DFT results

Formula, Symmetry, Case, Functional, Remark, Result, observed
hexagonal CuCaAs, P63/mmc, -, SevenNet-l3i5 (machine-learned potential), -, ΔEf -0.82 eV per atom, -
O1-nickel(IV) oxide, -, -, r²SCAN+D3(BJ), -, elastic constant C33 46.59 GPa; elastic constant C44 11.87 GPa; Hill-averaged Poisson ratio 0.242, -
Cs3RhClF5, Cm, -, GGA-PBEsol, -, ΔEf -2.21 eV per atom, -
cubic YPb2SbO6, Fm-3m, on the lattice of Ba2YSbO6, GW (G0W0@r²SCAN), -, theoretical E_gap 2.87 eV, -
CGe13Si2, P3m1, -, GFN1-xTB (tight binding), -, average volume per atom 22.6 Å³/atom, -
monoclinic C8H20AsLiO4, C2/c, -, rVV10, -, net spin moment 0.06 μ_B/atom, -
tetragonal Au2MgSiSe4, I-42m, -, HSE06 hybrid DFT, -, theoretical smallest valence-to-conduction band gap at the same k-point 0.860 eV; reciprocal of the direction-averaged inverse hole effective mass 0.264 m_e, -
Gd4BiSbO4, P4/mmm, -, HISS, -, theoretical E_gap 0.00 eV, -
triclinic manganese fluorotitanate, P-1, -2% biaxial strain in the (010) plane, HSE12s, -, theoretical E_gap 4.19 eV, -
rhombohedral Sn3Te4, R-3m, -0.75% biaxial strain in the (0001) plane, LAK, -, mean density of states in a window of roughly ±0.2 eV centred on EF 0.189 states/eV per atom, -
tetragonal In3Sc4N7, I4/mmm, I4/mmm order with 19% unlike pairs, HSE06 hybrid DFT, -, ρ 6.218 g/cc; mean nearest-neighbour distance 2.245 Å; lattice constant a 3.222 Å; unit cell dimension c 32.01 Å, -
hexagonal SnCa6Sr6Si5, P-6, -, PET-MAD-S 1.6+D3(BJ) (machine-learned potential), -, average volume per atom 30.4 Å³/atom, -
Ba2CaCu2Tl2O8, I4/mmm, +0.8% uniaxial strain along [100], r2SCAN meta-GGA, -, average volume per atom 14.8 Å³/atom, unstrained Ba2CaCu2Tl2O8 (I4/mmm): volume 14.52 Å³/atom (diffraction)
tetragonal GaAg2Ca3, P4/mmm, +2% biaxial strain in the (100) plane, rev-vdW-DF2, -, mean density of states in a window of roughly ±0.2 eV centred on EF 0.615 states/eV per atom, -
orthorhombic ZnHg2MgTe4, Pmm2, -3% uniaxial strain along [001], HSE06 hybrid DFT, -, average volume per atom 33.0 Å³/atom, -
B5AlN4P2, R3, -, AM05, -, CBM effective mass 0.73 m_e, -
MnP-type palladium monosilicide, -, +2.25% uniaxial strain along [010], HSE06 hybrid DFT, -, mean density of states in a window of roughly ±0.2 eV centred on EF 0.182 states/eV per atom, -
tetragonal Al2MnV, P4/mmm, -, PBEsol+SOC, -, net spin moment 0.56 μ_B/atom, -
rhombohedral NdKO2, R-3m, -, MS-PBEl, -, average volume per atom 18.0 Å³/atom, -
monoclinic C6H6Se4, P21, at 1 GPa, HSE06+D3, -, maximum distance from H to its first-shell neighbors 1.097 Å; (V − V0)/V0 -9.078 %, -
tetragonal NbYSe4, I41/a, at 6 GPa, SCAN+rVV10, -, theoretical E_gap 0.57 eV, -
tetragonal AlAu6Pd, P4/mmm, -, EAM (force field), -, average volume per atom 16.7 Å³/atom, -
SrPdCuZn, R3m, -, HSE06 hybrid DFT, -, mean density of states in a window of roughly ±0.2 eV centred on EF 0.349 states/eV per atom; average vF 7.854 10⁵ m/s, -
Co3Au3Sn2, Pm, +1% uniaxial strain along [010], HSE06 hybrid DFT, -, theoretical E_gap 0.00 eV, -
tetragonal Ag4Pd4Mg, I4/mmm, +3% biaxial strain in the (110) plane, GGA-PBEsol, -, mean density of states in a window of roughly ±0.2 eV centred on EF 0.348 states/eV per atom; E(ε) − E(0) 8.654 meV per atom; mean in-plane stress σ∥ (positive = tensile) 2.722 GPa, -
tetragonal Al4C2SSe, I-4, -, PET-OMat-S+D3(BJ) (machine-learned potential), -, ΔEf -0.53 eV per atom, -
orthorhombic Pt3Na2O4, Immm, -, r2SCAN meta-GGA, -, average volume per atom 12.6 Å³/atom, -
Cu5AuAg2In6Sn2, Fmm2, +2.4% biaxial strain in the (010) plane, r2SCAN meta-GGA, doubtful, E(ε) − E(0) 6.222 meV per atom, -
monoclinic C22H16N2, P21/c, at 0.5 GPa, PET-OMAD-S+D3(BJ) (machine-learned potential), -, average volume per atom 9.1 Å³/atom, "C22H16N2 (P21/c) at ambient pressure: volume 10.29 Å³/atom (120 K, diffraction)"
tetragonal NiPt2Mg, P4/mmm, spins ferromagnetic, GGA-PBEsol, -, bulk elastic modulus 183 GPa, -
cubic Li6PO5I, F-43m, +3% biaxial strain in the (001) plane, GLLB-SC, -, reciprocal of the direction-averaged inverse hole effective mass 3.164 m_e, -
orthorhombic SnAg2, Cmcm, on the lattice of Ag2Al, r2SCAN meta-GGA, -, mean nearest-neighbour distance 2.782 Å; average distance from the Sn site to its 12 nearest neighbors 2.874 Å, -